Formula, Space group, Method, Magnetic moment [μB per atom], lab value
double perovskite Sr2CoOsO6, I4/m, r2SCAN, 0.00, -
double perovskite Sr2NiMoO6, I4/m, r2SCAN+U, 0.00, -
Heusler Co2MnSn, -, r2SCAN, 1.30, "saturation moment per atom = 1.235 μB (powder, 5 K, SQUID)"
C9H6EuN3O7, P-1, r2SCAN+rVV10, 0.23, -
Ti3Se4 (titanium selenide), C2/m, r2SCAN, 0.00, -
Sr2Ag2NiO2Se2, I4/mmm, r2SCAN, 0.00, -
NiFeSe2, P-4m2, r2SCAN+rVV10, 0.00, -
GdCuAs2, P4/nmm, r2SCAN, 0.00, -